Computed values

triclinic SiBPO6 (P1, #1) was studied in GGA-PBE, where its volume equals 11.0 Å³ per atom. Within GGA-PBE, tetragonal Au2MgGd (P4/mmm, #123) is found to have a volume of 21.5 Å³ per atom. Within GGA-PBEsol, monoclinic KYS2O8 (C2, #5) is found to have a volume of 14.2 Å³ per atom. rhombohedral WVN2 (R3m, #160) was studied in r2SCAN meta-GGA, where its volume equals 9.8 Å³ per atom. Within r2SCAN meta-GGA, tetragonal SnBiNaS4 (P4122, #91) is found to have a volume of 25.9 Å³ per atom. monoclinic BiAgCs2Br6 (C2, #5) was studied in HSEsol, where its volume equals 35.8 Å³ per atom. Within r2SCAN meta-GGA, Cs2Ca3Br8 (R-3m) is found to have a volume of 45.2 Å³ per atom. monoclinic GdOI2 (C2/m, #12) was studied in r2SCAN+rVV10, where its volume equals 28.4 Å³ per atom. TmPdPb (P-62m) was studied in GGA-PBE, where its volume equals 22.5 Å³ per atom. Within r2SCAN meta-GGA, LuSnGe (Cmcm) is found to have a volume of 22.4 Å³ per atom. As measured, PdPrKO3 (C2/m) has a volume of 15.59 Å³/atom (294 K, diffraction). monoclinic PdPrKO3 (C2/m, #12) was studied in r2SCAN meta-GGA, where its volume equals 15.8 Å³ per atom. Cs4K2Ni2O7 (C2/m) was studied in r2SCAN meta-GGA, where its volume equals 21.8 Å³ per atom. cubic FeTlCs2F6 (Fm-3m, #225) was studied in r2SCAN+rVV10, where its volume equals 19.1 Å³ per atom. Within r2SCAN meta-GGA, tetragonal BeRuP (P4/nmm, #129) is found to have a volume of 11.3 Å³ per atom. In the lab, YRh (Pm-3m) shows a volume of 19.77 Å³/atom (diffraction). B2 YRh (Pm-3m) was studied in r2SCAN meta-GGA, where its volume equals 19.9 Å³ per atom. Experimentally, Ba2P7Cl (P21/m) has a volume of 25.27 Å³/atom (diffraction). Within r2SCAN+rVV10, monoclinic Ba2P7Cl (P21/m, #11) is found to have a volume of 25.2 Å³ per atom. KSrCoH6 (F-43m) was studied in GGA-PBE, where its volume equals 12.2 Å³ per atom. Within r2SCAN meta-GGA, orthorhombic CuCoCe (Pnma, #62) is found to have a volume of 16.3 Å³ per atom. When VErO4 (I41/amd) is measured, the volume is 13.17 Å³/atom (diffraction). scheelite VErO4 was studied in GGA-PBE, where its volume equals 11.8 Å³ per atom. monoclinic CrMnCdO4 (C2/c, #15) was studied in r2SCAN+U, where its volume equals 11.6 Å³ per atom. In experiments on SnPt2Gd (P63/mmc), the volume is 20.15 Å³/atom (diffraction). hexagonal SnPt2Gd (P63/mmc, #194) was studied in r2SCAN+rVV10, where its volume equals 20.2 Å³ per atom. Experiment gives Mg5Ga2 (Ibam) a volume of 20.68 Å³/atom (diffraction). Mg5Ga2 (Ibam) was studied in r2SCAN meta-GGA, where its volume equals 20.2 Å³ per atom. Within r2SCAN meta-GGA, rhombohedral Tc3FeO12 (R-3c, #167) is found to have a volume of 18.1 Å³ per atom. tetragonal SnTiLi2O5 (P4/nmm, #129) was studied in HSE06 hybrid DFT, where its volume equals 11.9 Å³ per atom.